Simulation summary

- TiCs₂F₄Cl₂ (space group C2/m, #12), (001) in-plane biaxial strain of +0.8%: PBEsol lowest Γ-point phonon frequency excluding acoustic modes (imaginary reported as negative) 42.46 1/cm, average ε∞ 2.382, direction-averaged n(0) 1.544
- Zn₅AlV₄ (space group P1, #1): HISS electronic DOS in a window of about ±0.4 eV centered on the Fermi energy 0.305 states/eV per atom
- wurtzite MgSe: r²SCAN+rVV10 calculated energy gap 3.3 eV; vs measured: MgSe (zinc blende, F-43m): band gap 4.05 eV (300 K)
- Au2N2C2SO (space group Pm), +2% biaxial strain in the (001) plane: rVV10 average volume per atom 18 A^3/atom
- B₃As₂N (space group P3m1, #156): HSE06 calculated energy gap 0.3 eV
- Ga₂AgAu₂Sc (space group P-3m1, #164), lattice parameters set to YAu₂AgGa₂ values: r2SCAN average nearest-neighbor distance ⟨dNN⟩ 2.725 Å, average of the 14 shortest interatomic distances from the Sc site 3.088 Å
- ZnTe (space group P6₄22, #181), (11-20) in-plane biaxial strain of +2.4%: r2SCAN average volume per atom 27 A^3/atom; vs measured: unstrained ZnTe (F-43m): volume 28.08 Å³/atom (diffraction)
- delafossite AgLuO₂: r2SCAN average volume per atom 16 A^3/atom
- TiMo3Ga2C2 (space group P3m1): r²SCAN+SOC heat of formation -0.4 eV per atom
- Sn₂Mn₂Ba (space group I4/mmm, #139): SCAN+rVV10 electronic DOS in a window of about ±0.2 eV centered on the Fermi energy 0.236 states/eV per atom, maximum atom-resolved spin moment 4.074 Bohr magnetons
- PbHfSi₂CGe₃ (space group Cm, #8): r2SCAN (remark: without LO-TO splitting) maximum zone-center phonon frequency (no LO-TO splitting) 706 1/cm
- Al₂Pd₄TiSc (space group P4/mmm, #123): r2SCAN average volume per atom 15 A^3/atom
- Sr2HfAlO6 (space group Fm-3m): MACE-MPA-0 (machine-learned potential) lowest Γ-point phonon frequency excluding acoustic modes (imaginary reported as negative) 52.38 1/cm
- TiLiCsF₆ (space group P312, #149): SevenNet-0 (machine-learned potential) elastic stiffness constant C44 10.82 GPa, Poisson's ratio (Voigt–Reuss–Hill average) 0.309, aggregate compressional wave velocity VP 3.500 km s⁻¹, S-wave velocity of the polycrystalline material 1.840 km s⁻¹, Debye temperature (elastic) 234.1 K
- CaCsAs (space group P4/nmm, #129): PBEsol Hill-averaged shear modulus GH 11.47 GPa, VRH Young's modulus 29.31 GPa, elastic stiffness constant C11 45.54 GPa, elastic stiffness constant C12 7.22 GPa, elastic stiffness constant C13 14.41 GPa
- IrCuK₂H₆ (space group P-3m1, #164): evGW0@PBEsol calculated minimum direct band gap 3.743 eV
- ZrS₂Br₂ (space group C2/m, #12): r²SCAN+D3(BJ) (remark: without LO-TO splitting) maximum zone-center phonon frequency (no LO-TO splitting) 557 1/cm
- RbSrH2F (space group P4/mmm): CAM-B3LYP average volume per atom 22 A^3/atom
- Cu₄RuTi (space group F-43m, #216): PET-MAD-S 1.6 (machine-learned potential) average volume per atom 12 A^3/atom
- AuLiP₂ (space group C2/m, #12): SevenNet-0 (machine-learned potential) Hill-averaged shear modulus GH 12.56 GPa, VRH Young's modulus 33.15 GPa, Poisson's ratio (Voigt–Reuss–Hill average) 0.320, aggregate compressional wave velocity VP 2.973 km s⁻¹, S-wave velocity of the polycrystalline material 1.531 km s⁻¹, Debye temperature (elastic) 186.2 K
- CdZrMg (space group P4/nmm, #129): AM05 heat of formation -0.1 eV per atom
- ZnCoHf₂Ge₂ (space group P3m1, #156): r²SCAN+rVV10 heat of formation -0.5 eV per atom
- ordered Sn₀.₂₅Ge₀.₇₅S₂ (space group P1, #1): PBEsol aggregate compressional wave velocity VP 3.279 km s⁻¹, S-wave velocity of the polycrystalline material 1.986 km s⁻¹, Debye temperature (elastic) 226.1 K
- Mo3SSe4Te (space group Cm): rVV10 heat of formation -0.6 eV per atom
- MoLi₂Br₆ (space group R-3, #148): rVV10 net magnetic moment μ 0.2 μB per atom
- AlZn₂Sr₂ (space group Immm, #71): PET-MAD-S 1.6 (machine-learned potential) heat of formation -0.3 eV per atom
- Al₂GaIn₃As₆ (space group P3m1, #156): PBEsol compression modulus 62 GPa
- YScCu6 (space group P4/mmm): PBEsol average volume per atom 15 A^3/atom
- TlInCd2F4Cl2 (space group I4mm), at 4 GPa: r2SCAN lattice parameter a 6.154 Å, unit-cell edge length c 10.33 Å, D_calc 5.865 g/cm^3, average nearest-neighbor distance ⟨dNN⟩ 2.370 Å, shortest Cd–neighbor distance in the first coordination shell 2.200 Å, first-shell Cd bond distance (max.) 2.474 Å
- AlGaBaTe₄ (space group P4/nbm, #125): PBEsol (remark: doubtful) average ε∞ 8.340, direction-averaged n(0) 2.888
- ordered Al₂Se₁.₅S₁.₅ (space group P1, #1): r2SCAN (remark: doubtful) average electron effective mass 0.30 mₑ
- ZnBeTe₂ (space group I-42d, #122): MS0 calculated energy gap 2.3 eV